BaZrO₃ in P4mm, no. 99, 8 GPa | AM05 | lowest optical phonon frequency at Γ (imaginary shown as negative): 121.4 cm-1
Li₈SiO₆ in P6₃cm, no. 185, sheared by +3% between the [112̄0] and [11̄00] axes | HSE06@PBE | calculated energy gap: 6.3 eV
CaMgPBr in R3m, no. 160 | MACE-MPA-0+D3(BJ) (machine-learned potential) | E_f: -1.4 eV atom⁻¹
Pb2SSe in P-1, P-1 order | DFT-PBE (remark: doubtful: it includes the strain energy of another functional's geometry) | relative energy E_rel (reference: C2/m ordering): 1.572 meV atom⁻¹
WMoBi₂I₂ in P6̄m2, no. 187 | DFT (LDA) | DOS near E_F (about ±0.2 eV): 1.019 states/eV per atom
zircon (ZrSiO₄), uniaxial [110] strain of -1.5% | DFT-PBE | static k value: 13; vs measured: unstrained ZrSiO4 (zircon, I41/amd): static permittivity 12 (293 K)
ZrGeSi₂O₈ in P1, no. 1 | DFT-PBE | effective mass of electrons: 0.74 m₀
Al₂PAs in R3m, no. 160, (0001)-plane biaxial strain: +3%, cell clamped out of plane | GW (G₀W₀@PBEsol) | calculated direct band gap: 2.517 eV
rock-salt InN in Fm-3m, -0.75% biaxial strain in the (001) plane | RPBE | DOS near E_F (about ±0.2 eV): 0.016 states/eV per atom | E(ε) − E(0): 1.227 meV atom⁻¹ | half-trace of the in-plane stress tensor (compression negative): -1.895 GPa
Zn₃Al₅ in P2/m, no. 10 | DFT-PBEsol (remark: doubtful) | DOS near E_F (about ±0.2 eV): 0.310 states/eV per atom
ZnGeN₂ in P3m1, no. 156, uniaxial [112̄0] strain of +0.8% | PET-OMAD-S (machine-learned potential) | atomic volume: 12 Å3/atom; vs measured: unstrained ZnGeN2 (Pna21): volume 11.40 Å³/atom (diffraction)
Ti₂Ru₄IrAl₃ in P4mm, no. 99, -2.4% biaxial strain parallel to (001) | DFT-PBEsol | a-axis lattice constant: 2.943 angstrom | c lattice constant: 15.26 angstrom | density ρ: 9.712 g cm⁻³ | mean NN distance: 2.562 angstrom | shortest Ru–X distance (X in the first shell): 2.538 angstrom | longest Ru–X distance (X = first-shell neighbor): 2.600 angstrom